Calculated properties

[DFT (r2SCAN)] Ag5SbO4Se in P4/nmm, lattice parameters set to Ag5PO4Se values: mean distance to the nearest neighbour = 2.132 Å, mean distance from the Sb site to its 4 nearest neighbours = 1.876 Å
[TASK] AlGaCu2Se4 in Aem2: calculated smallest direct gap = 0.510 eV
[DFT (r2SCAN)] RuFeK2O6 in R3m, uniaxial strain ∥ [0001]: -1.5%: net magnetic moment = 0.2 μB per atom
[HSE12+SOC] Pt2Ta3ZrGe4 in Cm, uniaxial strain ∥ [001]: +0.5%: density of states within about 0.2 eV of the Fermi level = 0.265 states/eV per atom
[GW (G₀W₀@HSE06)] Al3Ga4NP6 in R3m: calculated smallest direct gap = 1.540 eV
[DFT-PBEsol] Ga2Ni3IrCo2 in P-4m2: volume = 12 Å³ per atom
[rev-vdW-DF2] TiSn2Se5Te in P3m1: density of states within about 0.2 eV of the Fermi level = 0.335 states/eV per atom
[DFT-PBEsol] Nb2TiZr3Ge4 in Amm2: volume = 17 Å³ per atom
[DFT-PBEsol] Co8NiAg in P3m1: lattice constant a = 2.509 Å, lattice constant c = 20.27 Å, density = 9.584 g/cm³, mean distance to the nearest neighbour = 2.419 Å, shortest distance from Ni to its first shell of neighbours = 2.451 Å, longest distance from Ni to its first shell of neighbours = 2.509 Å
[DFT (r2SCAN)] AgMg2O6I in R3: calculated band gap = 1.0 eV
[hybrid DFT (HSE06)] WBa2O5 in Pnma, biaxial ε∥ = +1.5%, (001) plane: calculated band gap = 4.3 eV [experiment: unstrained WBa2O5 (Pnma): band gap 3.9 eV (powder, UV-vis diffuse reflectance)]
[PET-OMat-S (machine-learned potential)] MgAu2GeS4 in Pmn21 (remark: without LO-TO splitting): highest zone-center phonon frequency = 364 cm⁻¹